{"formula": "tetragonal B2 Fe1 Mo2", "sg": "P4/mbm, no. 127", "case": "uniaxially strained by +1% along [100]", "experiment": "unstrained B2 Fe1 Mo2 (P4/mbm): volume = 10.60 Å³/atom (diffraction)", "xc": "PBEsol", "volume [Å³/atom]": 10}
{"formula": "trigonal ordered Sn₀.₇₅Si₀.₂₅", "sg": "P3m1, no. 156", "case": "uniaxially strained by -0.75% along [0001]", "xc": "GFN1-xTB (tight binding)", "energy relative to the unstrained cell [meV/atom]": 0.405, "uniaxial stress, positive in tension [GPa]": -0.514}
{"formula": "monoclinic ordered Hf₀.₅Ti₀.₅SnS₄", "sg": "C2/m, no. 12", "case": "shear strain of +3% between the [100] and [010] directions", "xc": "MACE-MPA-0+D3(BJ) (machine-learned potential)", "energy relative to the unstrained cell [meV/atom]": 1.825, "shear stress [GPa]": 0.885}
{"formula": "monoclinic La1 Lu1 O8 Ta2", "sg": "P2, no. 3", "case": "lattice parameters set to YLuTa₂O₈ values", "xc": "r2SCAN", "calculated band gap [eV]": 4.4}